Computed values

- FrRbK2OI2 in I4mm, tetragonal: DFT (r2SCAN) calculated band gap 1.66 eV
- SrCaAlTaO6 in F-43m: hybrid DFT (HSE06) calculated band gap 5.17 eV
- SnAsS3 in R-3: r2SCAN+rVV10 density 3.776 g/cm³, mean distance to the nearest neighbour 2.309 Å, lattice constant a 6.700 Å, lattice constant c 19.67 Å, mean distance from As to its 4 nearest neighbours 2.234 Å
- Ga2TeSe in P-6m2, hexagonal, uniaxially strained by -2.4% along [11-20]: HSE06+D3 calculated smallest direct gap 1.228 eV, energy relative to the unstrained cell 4.442 meV/atom, uniaxial stress, positive in tension -2.462 GPa; vs expt.: GaTe0.5Se0.5 (alloy, monoclinic, C2/m): band gap 1.8 eV (nanostructure, photoluminescence)
- LiYSeTe in R3m: DFT (PBEsol) energy of formation -1.50 eV/atom
- V5RuGa2 in P-4m2: DFT (r2SCAN) energy of formation -0.37 eV/atom
- Rb2SeBr4 in I4/mmm, tetragonal, biaxially strained by +2% in the (110) plane: DFT (r2SCAN) static permittivity 6.7
- Zr2CuAs4 in P-4m2: r2SCAN+SOC density of states within about 0.2 eV of the Fermi level 0.212 states/eV per atom
- orthorhombic Sb2Se3 in Pnma, orthorhombic, -3% biaxial (100) strain at constant perpendicular cell length: SOGGA11 calculated band gap 0.80 eV; vs expt.: unstrained Sb2Se3 (orthorhombic, Pnma): band gap 1.2 eV
- B4P3Sb in Amm2, -0.75% uniaxial strain along [100]: DFT (r2SCAN) volume 13.1 Å³/atom
- Zr2CuAl in Pmmm, orthorhombic: DFT (PBEsol) lowest optical phonon at the zone centre (negative if imaginary) 125.8 cm⁻¹
- P8SeS3 in P1, triclinic: r2SCAN+D3(BJ) volume 22.4 Å³/atom
- AgPO3 in C2/m, monoclinic: PET-OMAD-S (machine-learned potential) (remark: doubtful: the cell is unstable against strain in DFT) bulk modulus 132 GPa
- SnO2 in Ibam: PET-OMAD-S (machine-learned potential) volume 17.0 Å³/atom; vs expt.: SnO2 (P42/mnm): volume 11.91 Å³/atom (diffraction)
- NbGaF6 in R-3, rhombohedral: DFT (PBEsol) elastic constant C33 5.16 GPa, elastic constant C44 0.69 GPa, Poisson's ratio (Hill average) 0.274, longitudinal speed of sound in a polycrystal 1.143 km/s, transverse speed of sound in a polycrystal 0.638 km/s, elastic Debye temperature 75.12 K
- In4S4TeSe in Imm2, orthorhombic: DFT-LDA energy of formation -0.55 eV/atom
- YScZnNi in F-43m, cubic: SCAN density of states within about 0.2 eV of the Fermi level 0.618 states/eV per atom, mean Fermi velocity 4.356 10⁵ m/s
- Ta2NbSiC4 in P3m1, trigonal: hybrid DFT (HSE06) density of states within about 0.2 eV of the Fermi level 0.375 states/eV per atom, shear modulus (Hill average) 85.66 GPa, Young's modulus (Hill average) 227.5 GPa, elastic constant C11 355.0 GPa, elastic constant C12 139.2 GPa, elastic constant C13 151.0 GPa
- Ba2Ag5BiSe3S3 in Cm, monoclinic: DFT (r2SCAN) energy of formation -0.87 eV/atom
- In2GaAlSb4 in Pm, monoclinic: hybrid DFT (HSE06) calculated band gap 0.44 eV
- ScCl2Br in C2/m, monoclinic: HSE06+D3 lattice constant a 6.423 Å, lattice constant b 11.47 Å, lattice constant c 6.522 Å, density 2.837 g/cm³, mean distance to the nearest neighbour 2.530 Å, β of the conventional cell 107.5 °
- Ba2Zn2As2O in I4/mmm: DFT-LDA (remark: doubtful: it includes the strain energy of another functional's geometry) energy of formation -1.06 eV/atom
- K2HgSe2 in I4/mmm, tetragonal: DFT (PBEsol) energy of formation -0.82 eV/atom
- PbMg3SeTe3 in Pmm2, orthorhombic: hybrid DFT (HSE06) mean electron mass 0.46 m_e
- Al3B2As5 in Imm2, orthorhombic: TM volume 18.7 Å³/atom
- InGaSSe in P3m1, trigonal, biaxially strained by -1.5% in the (0001) plane: rev-vdW-DF2 energy relative to the unstrained cell 3.494 meV/atom, mean in-plane stress, positive in tension -1.375 GPa
- TaSiC2 in P63mc, hexagonal: AM05 calculated band gap 0.00 eV
- Ba3SrN4Br2 in P1, triclinic, with the lattice vectors of Ba3SrN4I2: PET-OMat-S (machine-learned potential) lowest optical phonon at the zone centre (negative if imaginary) 43.58 cm⁻¹
- Al6P3AsSb2 in P3m1, trigonal: r2SCAN0 calculated band gap 1.75 eV
- Al2Te3 in Cm, monoclinic: DFT (r2SCAN) static permittivity 9.2
- TiRh7 in Fm-3m, +3% biaxial strain in the (001) plane: GFN1-xTB (tight binding) lowest optical phonon at the zone centre (negative if imaginary) 81.84 cm⁻¹
- Zn2SiO4-II, at 3 GPa: PET-OMAD-S (machine-learned potential) volume 11.1 Å³/atom; vs expt.: Zn2SiO4 (R-3) at ambient pressure: volume 12.46 Å³/atom (diffraction)